Crystal  Symmetry  System  Functional  Remark  Result  observed
Sc3InAlN5  R3m  ε_biax = +2% in the (0001) plane  DFT-PBEsol  -  strain perpendicular to the (0001) plane -0.905 %  -
Ca2Ir2O5  P4/mmm  -  DFT-PBEsol  -  atomic volume 12.9 Å^3/atom  -
MnFeNi6  P4/mmm  ε_biax = +1% in the (100) plane  DFT (LDA)  -  mean density of states in a window of roughly ±0.2 eV centred on EF 0.716 states/eV per atom; spin polarization ratio near the Fermi energy -40.45 %; largest single-site spin moment (m_max) 3.443 μ_B  -
Al2Ga2PSb3  Amm2  under an applied pressure of 0.5 GPa  HSE06@PBE  -  theoretical minimum direct energy gap 0.817 eV  -
tetragonal barium peroxide  -  under uniaxial strain of +1.5% in the [110] direction  PET-OMat-S (machine-learned potential)  -  atomic volume 17.4 Å^3/atom  unstrained BaO2 (I4/mmm): volume 16.33 Å³/atom (diffraction)
ordered Sc0.5In0.5N  R-3m  -  PET-OMat-S+D3(BJ) (machine-learned potential)  -  atomic volume 12.0 Å^3/atom  -
antimony sulfide iodide  Pnma  orthorhombic Pna2_1 symmetry before relaxation  PET-OMAD-S+D3(BJ) (machine-learned potential)  -  atomic volume 26.3 Å^3/atom  volume 29.49 Å³/atom (diffraction)
Ga2Al3Sb2As3  R3m  -  revPBE  -  ΔHf -0.32 eV/atom  -
TiMoAl4  Amm2  -1% biaxial strain in the (010) plane  DFT-PBEsol  -  lattice parameter a 3.913 Å; lattice parameter b 3.891 Å; unit-cell edge length c 11.88 Å; density 4.624 g/cc; average nearest-neighbor distance 2.659 Å; shortest Al–neighbor distance in the first coordination shell 2.650 Å  -
STO  Pm-3m  at the lattice parameters of SrHfO3  GW (G0W0@PBE)  -  theoretical minimum direct energy gap 3.265 eV  unstrained SrTiO3 (perovskite, Pm-3m): smallest direct gap 3.75 eV (ellipsometry)
GeScInSe4  I-4m2  -  DFT (LDA)  doubtful  mean density of states in a window of roughly ±0.2 eV centred on EF 0.226 states/eV per atom  -
ZnBi2SnO6  R3  under uniaxial strain of +1% in the [11-20] direction  DFT (LDA)  -  theoretical energy band gap 2.92 eV  -
Si8CGe7  Amm2  -  DFT (LDA)  -  mean density of states in a window of roughly ±0.4 eV centred on EF 0.068 states/eV per atom  -
Hg2Zn6S7Se  P3m1  -  SevenNet-0 (machine-learned potential)  -  min. optical phonon freq. at Γ (imag. as negative) 20.85 1/cm  -
orthorhombic palladium monosilicide  -  ε_biax = +0.8% in the (010) plane  DFT-PBE  -  atomic volume 15.1 Å^3/atom  unstrained PdSi (Pnma): volume 14.51 Å³/atom (diffraction)
LaYAl2O6  I-42m  -  DFT-PBEsol  -  hole effective mass mh* harmonically averaged over directions 1.098 m_0  -
Pt5Pd3Si8  Pm  at 3 GPa  PET-OMAD-S (machine-learned potential)  -  atomic volume 14.5 Å^3/atom  -
HSnPO3  -  sheet, uniaxial ΔL/L0 = +0.75% along the in-plane direction orthogonal to a shortest lattice vector  HSE06@PBE  -  theoretical energy band gap 5.25 eV  -
K2TeCl3I3  R3m  -  PET-OMat-S (machine-learned potential)  -  min. optical phonon freq. at Γ (imag. as negative) -37.72 1/cm  -
CoNi2Cu2  R3m  -  EAM (force field)  -  bulk modulus 149 GPa  -
TiWN2  Pmm2  -  DFT (LDA)  doubtful: differences from other cells or methods may come from unequal k-meshes, smearings or other settings; without LO-TO splitting  top zone-centre optical mode 650 1/cm  -
beta-quartz germania  -  -  DFT (LDA)  -  atomic volume 16.3 Å^3/atom  GeO2 (P42/mnm): volume 9.22 Å³/atom (diffraction)
AlPS4  -  sheet, on the lattice of CrPS4  DFT-HSE06  -  E_vac − E_CBM 3.65 eV  -
cadmium metavanadate  C2/m  -  DFT-PBEsol  -  theoretical energy band gap 2.49 eV  -